Simulation summary

| compound | space group | case | measured | method | computed bandgap energy [eV] |
|---|---|---|---|---|---|
| fluorite-type BaF₂ | - | -3% equibiaxial strain in (111), other strain components zero | unstrained BaF2 (Fm-3m): band gap = 10.5 eV | RPBE | 6.94 |
| zinc-blende BP | F-43m | -1.5% biaxial strain in the (111) plane | unstrained BP (F-43m): band gap = 2.0 eV (298 K) | WC | 1.03 |
| rock-salt TaC | - | - | - | PW91 | 0.00 |
| tetragonal InAlP₂ | P4̄m2 | - | Al0.5In0.5P (alloy, F-43m): smallest direct gap = 2.61 eV (film, 6e+17 carriers per cm³, p-type cladding layer in laser structure, photoreflectance) | DFT-LDA | 1.45 |
| ScInAlN3 | P3m1 | - | - | DFT-LDA | 1.58 |
| fluorite-type AuIn₂ | - | under 1 GPa pressure | AuIn2 (Fm-3m) at ambient pressure: band gap = 0 eV (a metal, no gap) | DFT (PBEsol) | 0.00 |
| trigonal CaMg₂Sb₂ | P3̄m1 | under 1 GPa pressure | - | DFT (PBEsol) | 0.64 |
| rock-salt ZnO | Fm-3m | - | ZnO (P63mc): band gap = 3.2 eV (bulk) | GW (G0W0 from PBE) | 2.15 |
| Cs3Bi | Fm-3m | - | band gap = 0.55 eV (β) | GLLB-SC | 2.00 |
| rhombohedral NaNCO | R3m | under 2 GPa pressure | - | DFT (PBEsol) | 4.45 |
| SiGe | P-6m2 | +3.6% biaxial strain in the (0001) plane, other dimensions held | Si0.5Ge0.5 (alloy, amorphous): optical gap = 1.45 eV (film, hydrogenated a-Si,Ge:H, about 50 at.% Ge, glow discharge, Tauc plot) | r2SCAN meta-GGA | 0.26 |
| rock-salt SrSe | Fm-3m | - | optical gap = 3.73 eV (NaCl type, 300 K, absorption edge) | GW (G0W0 from PBE) | 3.46 |
| rhombohedral RbBiS₂ | R3̄m | - | band gap = 1.36 eV (300 K, thermal gap) | HSE06@PBE | 2.04 |
| orthorhombic K₂Mg₂SbP | Imma | - | - | HSE06 hybrid DFT | 2.26 |
| rorisite (CaFCl) | P4/nmm | biaxially strained by +1.5% in the (001) plane | - | HSE06@PBE | 7.34 |
| rhombohedral BaTiO3 | R3m | +1.5% biaxial strain in the (0001) plane | unstrained BaTiO3 (perovskite): band gap = 3.4 eV (thermal gap (electron-hole ionisation enthalpy), extrapolated to 0 K) | GW (G0W0 from LDA) | 4.11 |
| K3Sb | P63/mmc | - | band gap = 1.1 eV (hexagonal, Na3As type, n-type) | BLYP+D3(BJ) | 0.60 |
| B2 CuZn | - | - | band gap = 0 eV (metallic, no gap) | WC | 0.00 |
| AlYO3 | P3m1 | - | - | HSE06@PBE | 4.62 |
| CuAu-ordered Ga₂PAs | - | biaxially strained by -3% in the (001) plane | unstrained GaP0.5As0.5 (alloy, F-43m): band gap = 2.05 eV | HSE06 hybrid DFT | 1.55 |
| rock-salt LiCl | Fm-3m | - | band gap = 9.5 eV (approximate, exciton absorption not clearly separated, optical absorption) | GW (G0W0 from PBE) | 9.20 |
| rutile GeO₂ | P4₂/mnm | biaxially strained by -1.2% in the (001) plane | unstrained GeO2 (rutile, P42/mnm): band gap = 4.6 eV | DFT (PBE) | 0.91 |
| B1 TiC | - | uniaxially strained by -0.5% along [111] | - | DFT (PBEsol) | 0.00 |
| SnCu2Sb | P-6m2 | - | - | r2SCAN meta-GGA | 0.00 |
| tetragonal Be₂TeS | P4̄m2 | - | - | DFT-LDA | 1.38 |
| trigonal ScAgSe₂ | P3̄m1 | biaxially strained by +0.75% in the (0001) plane | - | GLLB-SC | 1.59 |
| cubic Sr₄SO₃ | Pm3̄m | - | - | DFT (PBE) | 2.75 |
| zinc-blende GaSb | F-43m | -1% uniaxial strain along [001] | unstrained GaSb (sphalerite, F-43m): band gap = 0.7 eV | PBE0 | 1.62 |
| trigonal CdZnS₂ | P3m1 | - | - | DFT (PBE) | 1.32 |
| PbFCl-type LaSF | - | - | band gap = 2.8 eV (optical absorption edge) | DFT-LDA | 1.25 |
| breithauptite (NiSb) | P63/mmc | - | - | HSE06 hybrid DFT | 0.00 |
| PdAgSn2 | P-3m1 | on the lattice of PdNiSn2 | - | DFT-LDA | 0.00 |